Calculated properties

monoclinic GaO5ScSn [P2/m] / GGA-PBE / calculated energy gap 2.08 eV
monoclinic CuSn3 [C2/m] / GGA-PBEsol / calculated energy gap 0.00 eV
NaLi2CuTiSe4 [P-42m], -1% biaxial strain in the (001) plane / HSE / calculated energy gap 2.60 eV
Mg2TiGeO6 [R3] / r2SCAN0 / calculated energy gap 6.28 eV
monoclinic AlInS3 [C2/m] / HSE06@PBE / calculated energy gap 2.06 eV
monoclinic Hf2O8TiW [C2/m], +0.8% biaxial strain in the (010) plane / SCAN / calculated energy gap 0.00 eV
hexagonal S2ScTl [P63/mmc], +2.4% biaxial strain in the (10-10) plane, other dimensions held / HSE / calculated energy gap 1.45 eV; vs measured: unstrained S2ScTl (P63/mmc): band gap = 1.51 eV (optical)
tetragonal AsMgNa [P4/nmm], -1% uniaxial strain along [100] / HSE / calculated energy gap 1.77 eV
In6Se7 [P21/m] / HSE / calculated energy gap 0.50 eV; vs measured: band gap = 0.34 eV (monoclinic, In6Te7 type, indirect)
hexagonal Cd2MgS3 [P63mc] / TPSS / calculated energy gap 1.84 eV
Ga2AlAs3 [Imm2] / r²SCAN / calculated energy gap 1.47 eV
hexagonal ordered W0.5Mo0.5OS [P-6m2], at 6 GPa / PBE+D3(BJ) / calculated energy gap 0.00 eV
hexagonal ordered Ta0.5Nb0.5N [P-6], -3% biaxial strain in the (0001) plane / PW91 / calculated energy gap 0.00 eV
monoclinic ordered Sn0.5Ge1.5SiSb4 [Pm] / DFT-LDA / calculated energy gap 0.00 eV
rhombohedral Br3Li2 [R-3c], at 2 GPa / GGA-PBE / calculated energy gap 0.00 eV
wurtzite CdTe [P63mc] / PBE0@PBE / calculated energy gap 2.20 eV; vs measured: CdTe (P63mc): band gap = 1.47 eV (film, UV-Vis absorption)
MoVSn2Se8 [Pm], +1.6% biaxial strain in the (001) plane, other dimensions held / DFT-LDA / calculated energy gap 0.00 eV
Fe3NiAs4 [Pm] / DFT-LDA / calculated energy gap 0.00 eV
cubic Cl6Cs2PbV [Fm-3m], on the lattice of Cs2VPbBr6 / revPBE / calculated energy gap 0.84 eV
trigonal Al2As3Ga4P3 [P3m1] / RPBE / calculated energy gap 0.98 eV
YScTa2O8 [P2], +0.75% biaxial strain in the (010) plane / GGA-PBEsol / calculated energy gap 4.13 eV
Cd2Zn3S3Se2 [R3m], +0.8% biaxial strain in the (0001) plane / DFT-LDA / calculated energy gap 1.06 eV
trigonal ordered ZnS0.875Se0.125 [P3m1] / PBE0@PBE / calculated energy gap 3.67 eV
Hf2ZrTiO8 [Cm], -3% biaxial strain in the (010) plane, other dimensions held / GGA-PBE / calculated energy gap 3.04 eV